{"formula": "SiO2", "sg": "Ima2", "case": "+1.5% biaxial strain in the (100) plane", "xc": "non-SCC DFTB (tight binding)", "cell volume per atom [Å³/atom]": 17, "measured": "unstrained SiO2 (P3121): volume 12.56 Å³/atom (diffraction)"}
{"formula": "CaF2-type NiSi2", "xc": "GFN1-xTB (tight binding)", "cell volume per atom [Å³/atom]": 15, "measured": "volume 13.17 Å³/atom (diffraction)"}
{"formula": "chalcopyrite CuGaSe2", "sg": "I-42d", "case": "-1% uniaxial strain along [001]", "xc": "PET-OMAD-S+D3(BJ) (machine-learned potential)", "cell volume per atom [Å³/atom]": 21, "measured": "unstrained CuGaSe2 (I-42d): volume 21.76 Å³/atom (293 K, diffraction)"}
{"formula": "KSrHfBiO6", "sg": "F-43m", "xc": "MACE-MPA-0 (machine-learned potential)", "cell volume per atom [Å³/atom]": 15}